crystal; space group; case; experiment; functional; remark; result
skippenite (Bi2Se2Te); R-3m; Bi-site Mo (MoBi), 1 out of 14; undoped Bi2Se2Te (alloy, R-3m): band gap = 0.25 eV (ARPES at 10-80 K); HSE; -; "calculated max. energy gap near E_F 1.075 eV; calculated energy separation between the highest filled and lowest empty states 1.075 eV; total spin magnetic moment of the cell 3 Bohr magnetons; maximum local spin moment 2.335 Bohr magnetons"
InAl2P2Sb; Imm2; -; -; GGA-PBEsol; -; "polycrystalline longitudinal sound velocity 5.309 km s⁻¹; transverse elastic wave velocity in the polycrystal 2.883 km s⁻¹; Debye temperature Θ_D from the average sound velocity 329.4 K"
Ca2LaCu; P4mm; Au substituting for Cu, 1 in 8; -; BEEF-vdW; doubtful: it includes the strain energy of another functional's geometry; substitution energy -1.30 eV
BaO3Sr2(100); Immm; film thickness 3.7 Å; -; r²SCAN+D4; -; ionization potential 3.16 eV
Au3Ga2Al; Pmmn; (001) surface, 15.7 Å film; -; N12; -; workfunction 3.97 eV
KAuCdSe2; P-1; Sr substituting for K, 1 in 6; -; GGA-PBEsol; -; "unit cell dimension a 5.253 Å; b-axis lattice constant 7.225 Å; unit cell dimension c 7.495 Å; doped-site bond distance d_avg, averaged over the 6 nearest neighbours 3.173 Å; volume change per atom -2.597 %"
B6Ce5Fe2; R-3m; neutral N interstitial (N_i), vs. pure elements, 52 atoms/cell; -; r²SCAN-L; doubtful: it includes the strain energy of another functional's geometry; formation energy E_f -1.94 eV
Au2Nb; P6/mmm; -; -; HSE; -; calculated E_g 0.00 eV
AgAuK2Te2(11-20); P-6m2; film thickness 4.7 Å; -; GGA-PBEsol; -; calculated smallest direct gap 1.767 eV
As4Ga2In3P(010); Cm; film thickness 8.3 Å; -; HSE; -; "mean distance to the closest neighbouring atom 2.468 Å; distance between the top and bottom atomic planes of the slab 6.959 Å; shortest nearest-neighbor distance 2.331 Å"
B2Ba2CdO6(100); C2/m; film thickness 8.5 Å; -; HSE; -; "mean distance to the closest neighbouring atom 1.706 Å; distance between the top and bottom atomic planes of the slab 8.004 Å; shortest nearest-neighbor distance 1.340 Å"
BaNi2O6Sr; P-6m2; -; -; PET-OMAD-S (machine-learned potential); -; V/N 12.4 Å³ per atom